compound; space group; case; method; remark; calculated direct band gap [eV]; experiment
In₃TeSeS; Cm; (100) biaxial strain, ε = -1%; DFT-HSE06; doubtful: the step to a band edge, which was taken from another method's bands, may not hold here; 0.962; -
perovskite SrTaNO2; I4/mcm; +2.4% biaxial strain in the (001) plane, other dimensions held; DFT-PBEsol; -; 0.589; unstrained SrTaNO2 (perovskite, I4/mcm): optical gap 2.1 eV (powder, from absorption onset wavelength, diffuse reflectance)
Li2TaNbO6; R3; +2.4% biaxial strain in the (0001) plane, other dimensions held; GLLB-SC; -; 5.984; -
InAlAsSb; Pmm2; -; GW (G0W0 from PBE); -; 0.624; -
Na₆AsPO₈; P23; at a pressure of 2.5 GPa; RPBE; -; 3.995; -
Hf₂YKO₆; P4/mmm; using the KLaHf₂O₆ cell parameters; DFT-PBE; -; 3.393; -
zinc-blende GaAs; F-43m; +2.4% biaxial strain in the (110) plane, other dimensions held; DFT-r2SCAN; -; 0.458; unstrained GaAs (F-43m): band gap 1.43 eV (bulk)
rock-salt AgCl; Fm-3m; -; DFT-PBEsol; -; 3.046; smallest direct gap 5.15 eV
AsB3O6; C2; -; HSE06@PBE; -; 6.526; -
AlGaAsSb; P3m1; at a pressure of 1 GPa; PW91; -; 0.333; -
Cd₅SSe₄; R3m; -; DFT-HSE06; -; 1.598; -
LaSc2N3; P-3m1; -; MS2; doubtful: the gap is so narrow that the bands may be crossed or inverted; 0.529; -
GaN; P63/mmc; -; rSCAN; -; 2.211; GaN (P63mc): band gap 3.4 eV (bulk)
Sr₂BN₂Br; R3̄m; -; GW (G0W0 from PBEsol); -; 4.472; -
CaCN2; R-3m; +1% biaxial strain in the (0001) plane, other dimensions held; DFT-PBEsol; -; 4.302; -
HfGe₂TiO₈; C2/m; -; AM05; -; 1.436; -
aluminum nitride (AlN); -; -; PBE0@PBE; -; 6.187; band gap 5.9 eV (hexagonal, 293 K)
CuPt-ordered InAlP2; R3m; -; HSE06@PBE; -; 2.385; Al0.5In0.5P (alloy, F-43m): smallest direct gap 2.61 eV (film, 6e+17 carriers per cm³, p-type cladding layer in laser structure, photoreflectance)
ZrSSe; -; 2D form, in-plane strain: -1.6%, biaxial; vdW-DF-C09; -; 1.151; -
boron nitride (BN); F4̄3m; -; HSE06@PBE; -; 10.57; BN (hexagonal (layered), P63/mmc): smallest direct gap 6.42 eV (film, 300 K, photocurrent excitation spectroscopy)
Cd₂ZnSSe₂; Imm2; -; WC; -; 0.561; -
phosphorus triiodide (PI₃); R3̄; at a pressure of 4 GPa; rev-vdW-DF2; -; 1.486; -
ScIn₃N₄; P3m1; -; LAK; -; 1.048; -
rutile hafnium oxide; -; (001)-plane biaxial strain: +3.6%, cell clamped out of plane; DFT (LDA); -; 3.638; unstrained HfO2 (monoclinic, P21/c): smallest direct gap 5.61 eV (powder, 300 K, diffuse reflectance)
scheelite-type PbWO4; I41/a; at 6 GPa; HSE06@PBE; -; 4.385; PbWO4 (scheelite, I41/a) at ambient pressure: band gap 3.9 eV
Ga₄Se₃S; P3m1; -; DFT-HSE06; -; 1.579; -
alpha-GeSe; Pnma; -; LDA (VWN); -; 0.769; smallest direct gap 1.15 eV (single crystal, room-temperature absorption)
rock salt barium oxide; -; -; GW (G0W0 from PBEsol); -; 3.369; smallest direct gap 3.98 eV (NaCl type, single crystal, 2 K, direct gap at X point)
Ga₄TeSeS₂; -; 2D form, in-plane strain: +2%, biaxial; WC; -; 1.324; -
Si₂GeO₆; C222; -; DFT-HSE06; -; 6.700; -
InAlYScO₆; R3; -; DFT-PBE; -; 3.822; -
weberite-type TaY₃O₇; C222₁; -; r²SCAN0; -; 6.432; -